Simulation summary

Formula, Space group, Theory, Average volume per atom [A^3/atom], expt.
Ti₃MoGa₂, "P3̄m1, #164", PBEsol, 15, -
W₃₁Zn, "Fm3̄m, #225", r2SCAN, 16, -
Sr₂P₂Se₆, "P2₁/c, #14", r2SCAN, 27, volume = 26.68 Å³/atom (diffraction)
niobium dioxyfluoride (NbO₂F), "Cc, #9", r2SCAN+rVV10, 14, -
MgCdZn2O4, I-42m, r2SCAN, 13, -
Sc₂FeSi₂, "C2/m, #12", r2SCAN, 16, -
Zr31TcN32, Pm-3m, PBEsol, 12, -
UMn₂Ge₂, "I4/mmm, #139", r2SCAN, 18, volume = 17.12 Å³/atom (diffraction)